{"compound": "Zr2Br3Cl3", "space_group": "No. 189", "method": "PBE+D3(BJ)", "lattice constant a [Å]": 6.572, "lattice constant c [Å]": 6.098, "density [g/cm³]": 3.847, "mean distance to the nearest neighbour [Å]": 2.597, "mean distance from Zr to its 8 nearest neighbours [Å]": 2.724}
{"compound": "GaScIn2N4", "space_group": "No. 156", "system": "superlattice with 2/2 periodicity", "method": "PBEsol", "volume [Å³/atom]": 14}
{"compound": "CdSnRb2I6", "space_group": "No. 83", "method": "AM05", "remark": "doubtful: it includes the strain energy of another functional's geometry", "formation energy [eV/atom]": -1.0}
{"compound": "Re6GaIr", "space_group": "P4/nmm", "system": "2 + 2 superlattice", "method": "PBEsol", "density of states within about 0.4 eV of the Fermi level [states/eV per atom]": 0.878}
{"compound": "PtSe2", "system": "2D sheet", "method": "HSE06", "ionization potential [eV]": 6.1}
{"compound": "AlGaIn2Sb2As2", "space_group": "No. 115", "system": "superlattice with 4/4 periodicity", "method": "PBE", "remark": "doubtful: it includes the strain energy of another functional's geometry", "formation energy [eV/atom]": -0.2}
{"compound": "calcite-type AlBO3", "space_group": "No. 167", "method": "MACE-MPA-0 (machine-learned potential)", "volume [Å³/atom]": 8, "observed": "volume 7.91 Å³/atom (diffraction)"}
{"compound": "ZnCd2Se2Te", "space_group": "No. 44", "method": "PBE", "volume [Å³/atom]": 30}
{"compound": "PtIrW4Nb2", "space_group": "No. 6", "method": "LDA", "formation energy [eV/atom]": -0.1}
{"compound": "SiSSe", "system": "2D sheet, parallel-stacked bilayer, Se on top of S", "method": "LDA+SOC", "remark": "doubtful", "ionization potential [eV]": 6.0}
{"compound": "WSSe", "system": "sheet, two layers, parallel, S over Se", "method": "LDA", "theoretical smallest direct gap [eV]": 1.247}
{"compound": "ScHfN2", "space_group": "No. 123", "system": "superlattice with 1/1 periodicity", "method": "r²SCAN", "volume [Å³/atom]": 11}
{"compound": "InSe", "system": "sheet", "method": "PBE+D3", "electron affinity [eV]": 4.4}
{"compound": "ZrTiGe2", "space_group": "Amm2", "method": "PBE", "density [g/cm³]": 6.623, "mean distance to the nearest neighbour [Å]": 2.670, "lattice constant a [Å]": 7.552, "lattice constant b [Å]": 3.861, "lattice constant c [Å]": 4.890, "mean distance from Zr to its 12 nearest neighbours [Å]": 3.014}
{"compound": "Bi2Te3", "system": "2D sheet, bilayer, 180° twist, Te on top of Te", "method": "PBE+D3(BJ)", "lattice constant a [Å]": 4.338, "mean distance to the nearest neighbour [Å]": 3.089, "height between the outermost atoms [Å]": 18.90, "spacing of the two layers' centres [Å]": 11.32}
{"compound": "TiWC", "space_group": "P3m1", "method": "PBEsol", "density [g/cm³]": 10.96, "mean distance to the nearest neighbour [Å]": 2.105, "lattice constant a [Å]": 2.983, "lattice constant c [Å]": 4.793, "mean distance from W to its 3 nearest neighbours [Å]": 2.117}
{"compound": "GaInSSe", "system": "2D sheet, bilayer, 180° twist, Se above a hollow site", "method": "PBE+D3(BJ)", "remark": "doubtful", "electron affinity [eV]": 4.7}
{"compound": "BiCuNiMn2Sb", "space_group": "No. 115", "system": "superlattice with 2/2 periodicity", "method": "PBE", "density of states within about 0.4 eV of the Fermi level [states/eV per atom]": 0.325, "spin polarisation near the Fermi level [%]": 5.49, "largest spin moment on one atom [μB]": 3.990}
{"compound": "In3NAs2", "space_group": "No. 44", "method": "PBEsol", "formation energy [eV/atom]": 0.0}
{"compound": "TaS2", "system": "2D sheet, bilayer, 180° twist, S on top of S", "method": "PBE+D3(BJ)", "lattice constant a [Å]": 3.307, "mean distance to the nearest neighbour [Å]": 2.469, "height between the outermost atoms [Å]": 9.627, "spacing of the two layers' centres [Å]": 6.488}
{"compound": "CoCl2", "system": "2D sheet, double layer, interlayer rotation 180°, Cl over a subsurface Cl site", "method": "rev-vdW-DF2", "electron affinity [eV]": 6.3}
{"compound": "TiGe", "space_group": "F-43m", "method": "r²SCAN", "remark": "doubtful: it includes the strain energy of another functional's geometry", "formation energy [eV/atom]": 0.3}
{"compound": "Pt", "space_group": "No. 225", "method": "PBE", "density of states within about 0.4 eV of the Fermi level [states/eV per atom]": 1.553}
{"compound": "GeSnO4", "space_group": "No. 11", "method": "PBEsol", "density [g/cm³]": 5.817, "mean distance to the nearest neighbour [Å]": 1.932, "lattice constant a [Å]": 3.871, "lattice constant b [Å]": 3.862, "lattice constant c [Å]": 9.749, "β of the conventional cell [°]": 90.28}